## HfTi2N3 [C2/c, monoclinic], (101) facet
DFT (r2SCAN) results
surface energy per unit area: 1.5 J/m²

## Pr3Pt3Sb4 [I-43d, cubic]
DFT (r2SCAN) results
remark: 4f levels left out
calculated band gap E_g: 0.0 eV

## MoFe3B4 [Pm]
a learned potential, on slabs that it relaxed and DFT didn't results
Wulff-averaged surface energy from slabs optimized by a machine learning interatomic potential without DFT relaxation: 2.95 J/m²
relative area of the predominant {hkl} family on the equilibrium crystal shape (ECS), from MLIP-optimized slabs without DFT reoptimization: 24 %
flatness of the Wulff construction from slabs optimized with a machine-learned interatomic potential and not with DFT: 1.11
equilibrium morphology elongation (slabs optimised with an ML potential, not with DFT): 1.02
Wulff particle sphericity Ψ (surface slabs relaxed by a machine-learning force field, not DFT): 0.95

## ZnScInSnO6 [R3]
DFT (r2SCAN) results
calculated E_g^dir: 2.93 eV

## Tl2VF7 [Fd-3m, cubic]
DFT (r2SCAN) results
net magnetic moment μ: 0.0 μB/atom

## TiFe4Co4 [I4/mmm], (411) surface
DFT (r2SCAN) results
surface energy per unit area: 2.7 J/m²

## HgWSe2 [P-6m2, hexagonal], (0001) facet
r2SCAN+rVV10 results
surface energy per unit area: 0.2 J/m²

## NiCr2Te3 [R-3c]
DFT (r2SCAN) results
ρ: 6.88 g cm⁻³
energy relative to competing phases: 118 meV per atom
cohesive energy (E_coh): 3.34 eV atom⁻¹
electronic DOS g(E_F): 0.46 per eV per atom

## silicon carbide [R3m, rhombohedral], (01-15) facet
DFT (r2SCAN) results
remark: may be polar
surface energy per unit area: 3.7 J/m²
lab value: SiC (phase not stated): mean surface energy = 2.8 J/m² (ceramic)

## wurtzite aluminum nitride
hybrid DFT (HSE06) results
calculated band gap E_g: 5.6 eV
lab value: band gap = 6.2 eV (wurtzite, 300 K, direct)

## Cu3AsS4 [I-42m], (110) surface
DFT (r2SCAN) results
surface energy per unit area: 0.4 J/m²

## HfTi2SbN2 [P63/mmc]
DFT-PBEsol results
cell volume per atom: 13 A^3/atom

## wurtzite-stannite Ag2HgSnS4
r2SCAN+rVV10 results
shear modulus: 12 GPa
Young's modulus: 34 GPa

## LaLuB2O6 [P2_1/c, monoclinic]
hybrid DFT (HSE06) results
calculated E_g^dir: 7.03 eV

## WMo2Se6 [Cmcm, orthorhombic]
DFT (r2SCAN) results
enthalpy of formation: -0.7 eV atom⁻¹

## CsTi7Bi3 [P-3m1, trigonal]
r2SCAN+rVV10 results
enthalpy of formation: -0.2 eV atom⁻¹

## Zr4Mn3Fe3Si2 [P-6m2, hexagonal], (21-30) facet
DFT (r2SCAN) results
surface energy per unit area: 2.1 J/m²

## CoBi3 [P2_1/c, monoclinic], (011) facet
r2SCAN+rVV10 results
surface energy per unit area: 0.3 J/m²

## LiRh6In5 [C2/m, monoclinic]
DFT-PBEsol results
cell volume per atom: 16 A^3/atom

## CaLaAlGeN4 [P2_1, monoclinic]
an estimate of Ce³⁺'s light (r2SCAN+U ΔSCF and a learned potential's force constants, scaled to measurement) results
estimated Ce³⁺ 5d→4f emission energy: 2.25 eV

## Ac4SbSi2O8F [P2_1/m, monoclinic]
DFT (r2SCAN) results
bulk modulus: 89 GPa

## Tl2GeO3 [P21/c]
DFT (r2SCAN) results
high-frequency dielectric constant ε_∞ (r2SCAN): 4.87

## Hf3Zr2Pb2B8 [P-6m2, hexagonal]
DFT (r2SCAN) results
net magnetic moment μ: 0.0 μB/atom

## HfNiAs [P6_3/mmc, hexagonal]
DFT (r2SCAN) results
enthalpy of formation: -0.7 eV atom⁻¹

## Na15CuMo8O32 [R-3m, rhombohedral]
hybrid DFT (HSE06) results
calculated band gap with SOC: 3.15 eV

## Pd2Cd2Al [I4/mmm]
DFT (r2SCAN) results
enthalpy of formation: -0.6 eV atom⁻¹

## Pb2HfO4 [I4/mmm, tetragonal]
hybrid DFT (HSE06) results
calculated band gap E_g: 2.9 eV

## Ca2SnS4 [Pnma], (021) surface
DFT (r2SCAN) results
surface energy per unit area: 0.6 J/m²

## VBe2C2 [P-3m1, trigonal]
DFT (r2SCAN) results
ρ: 4.04 g cm⁻³
energy relative to competing phases: 88 meV per atom
cohesive energy (E_coh): 5.83 eV atom⁻¹
electronic DOS g(E_F): 0.23 per eV per atom

## AgCuSnTe3 [P21/m]
r2SCAN+rVV10 results
shear modulus: 12 GPa
Young's modulus: 33 GPa

## SrBi2O6 [P-31m]
HSE06+D3 results
cell volume per atom: 15 A^3/atom
lab value: volume = 15.77 Å³/atom (diffraction)

## CaMgS2 [P3m1], (11-22) surface
r2SCAN+rVV10 results
surface energy per unit area: 0.8 J/m²